Calculated properties

Compound	Symmetry	System	Functional	Remark	Result	experimental value
altaite (PbTe)	-	+1% uniaxial strain along [001]	GGA-PBE	-	energy relative to the unstrained cell 1.093 meV/atom; uniaxial stress, positive in tension 0.983 GPa	-
wurtzite LaN	P6_3mc	-	rSCAN	-	volume 21.8 Å³/atom	LaN (Fm-3m): volume 18.50 Å³/atom (diffraction)
orthorhombic RuB2	-	-	r²SCAN+rVV10	-	density of states within about 0.2 eV of the Fermi level 0.195 states/eV per atom	-
CdHgTe2	R3m	-	GGA-PBEsol	-	volume 34.2 Å³/atom	-
sodium tungsten oxide NaWO2	R-3m	-	GGA-PBEsol	-	volume 10.3 Å³/atom	-
Be4I5Br3	P1	-1.5% biaxial strain in the (001) plane, other dimensions held	r²SCAN+D3(BJ)	-	calculated smallest direct gap 4.834 eV	-
ZrSiO4	P2	-	GGA-PBE	doubtful	hole mass (harmonic mean over directions) 2.286 m_e	-
ZrTa	Cmmm	-	EAM (force field)	-	volume 20.3 Å³/atom	-
NaCaBO3	C2/c	-	r²SCAN	-	volume 12.2 Å³/atom	-
GdRu4Ga8 intermetallic	I4/mmm	-	GGA-PBEsol	-	density of states within about 0.4 eV of the Fermi level 0.706 states/eV per atom; spin polarisation near the Fermi level -0.69 %; largest spin moment on one atom 6.783 μB	-
ScInTiSiO7	P1	-	HSE	-	calculated band gap 5.21 eV	-
Si2GeO6	C2	+2.4% biaxial strain in the (001) plane, other dimensions held	r²SCAN	-	energy relative to the unstrained cell 3.112 meV/atom; mean in-plane stress, positive in tension 2.010 GPa	-
KLaTi2O6	Amm2	-	GGA-PBE	-	formation energy -3.03 eV/atom	-
Janus SnSSe	P3m1	-	PBE+D3(BJ)	-	lattice constant a 3.753 Å; lattice constant c 5.911 Å; density 5.290 g/cm³; mean distance to the nearest neighbour 2.643 Å; shortest distance from Sn to its first shell of neighbours 2.615 Å; longest distance from Sn to its first shell of neighbours 2.700 Å	-
Zn2PBr	P-6m2	-	SevenNet-0 (machine-learned potential)	-	bulk modulus 54 GPa	-
Na2Mg2CSe	Pmm2	-	PET-OMAD-S (machine-learned potential)	-	formation energy -0.03 eV/atom	-
La2TiGaO6	P4/mmm	-	PET-OMat-S (machine-learned potential)	-	volume 12.2 Å³/atom	-
Ti2CN	P3m1	-2.4% uniaxial strain along [0001]	GGA-PBE	-	volume 9.8 Å³/atom	-
Fe6CoPt intermetallic	P4/mmm	-3.6% uniaxial strain along [110]	GGA-PBE	-	volume 12.2 Å³/atom	-
β-quartz SiO2	-	-	PET-MAD-S 1.6 (machine-learned potential)	without LO-TO splitting	highest zone-center phonon 1153 cm-1	SiO2 (rutile (stishovite), P42/mnm): highest zone-centre phonon 967 cm⁻¹ (Raman scattering)
yttrium scandium indium nitride YSc4In2N7	Cm	-	GGA-PBEsol	-	formation energy -1.38 eV/atom	-
Sn2HfSiO8	Cmm2	-1.5% uniaxial strain along [010]	r²SCAN+rVV10	-	calculated band gap 2.68 eV	-
YAu2Tl intermetallic	Fm-3m	-	r²SCAN	without LO-TO splitting	highest zone-center phonon 123 cm-1	-
Sc4InN5	R-3m	-1.6% biaxial strain in the (0001) plane	GGA-PBEsol	-	lattice constant a 3.143 Å; lattice constant c 39.11 Å; density 5.429 g/cm³; mean distance to the nearest neighbour 2.223 Å; shortest distance from Sc to its first shell of neighbours 2.201 Å; longest distance from Sc to its first shell of neighbours 2.231 Å	-
lithium bismuth niobium oxide Li2BiNbO6	R3	-	PET-OMAD-S (machine-learned potential)	-	volume 11.0 Å³/atom	-
scandium gallium aluminum oxide ScGa2AlO6	R3	-	MACE-MPA-0 (machine-learned potential)	without LO-TO splitting	highest zone-center phonon 664 cm-1	-
Mn2SSe	P3m1	+1.6% biaxial strain in the (10-10) plane	TPSS	not the ground state	mean Fermi velocity 1.523 10⁵ m/s; largest spin moment on one atom 4.372 μB	-
tungsten telluride WTe2	Pnma	-	r²SCAN	doubtful: it includes the strain energy of another functional's geometry	formation energy -0.10 eV/atom	WTe2 (Pmn21): formation enthalpy -38 kJ/mol (single crystal, 298.15 K, fluorine combustion calorimetry)
lanthanum hafnium iron silicide LaHfFe4Si4	C2/m	-	GGA-PBE	-	formation energy -0.58 eV/atom	-
yttrium scandium aluminum nitride YScAlN3	Imm2	-	GGA-PBE	-	lowest optical phonon at the zone centre (negative if imaginary) -223.0 cm⁻¹	-
lead strontium titanium oxide PbSrTi2O6	P4mm	on the lattice of BaSrTi2O6	GGA-PBE	-	mean distance to the nearest neighbour 2.052 Å; mean distance from the Pb site to its 12 nearest neighbours 2.864 Å	-
neodymium yttrium lutetium oxide NdYLu2O6	R32	-	GGA-PBEsol	-	largest spin moment on one atom 2.824 μB	-